compound  space group  case  functional  remark  result  measured
Y2Si3O3N4  No. 4  -  r2SCAN+U ΔSCF, scaled to measurement  -  estimated lowest 4f→5d absorption energy of Ce³⁺ 3.01 eV  -
CaMg14CoO16  Pmmm  -  r2SCAN+U  -  E_f -2.91 eV/atom  -
Al7TiV7BO28  No. 1  -  HSE06  the magnetic order is undecided  maximum local magnetic moment 1.46 Bohr magnetons; μ0M 0.17 T; FM stabilisation energy against the most favourable competing order 0.0 meV per magnetic atom  -
NiIr3O6  P2/m  -  r2SCAN  -  shear modulus 88 GPa; Young's modulus 236 GPa  -
Li3VSe4 (lithium vanadium selenide)  No. 121  -  r2SCAN+rVV10  -  magnetic moment per atom 0.00 Bohr magnetons per atom  -
bismuth thioiodide (BiSI)  No. 164  compare: structure  RPBE  -  volume V from the Hammer–Hansen–Nørskov functional (RPBE) 44.42 Å³ per atom; formation energy computed using the RPBE functional -0.392 eV/atom  BiSI (Pnma): volume 29.62 Å³/atom (diffraction), formation enthalpy -121.2 kJ/mol (powder, 298 K, EMF with an ionic-liquid electrolyte)
W3TeSe5  No. 36  -  r2SCAN+rVV10  -  V/N 21.6 Å³ per atom  -
Ni3Sb (nickel antimonide)  No. 63  -  r2SCAN  -  V/N 13.3 Å³ per atom  Ni3Sb (Pmmn): volume 13.02 Å³/atom (diffraction)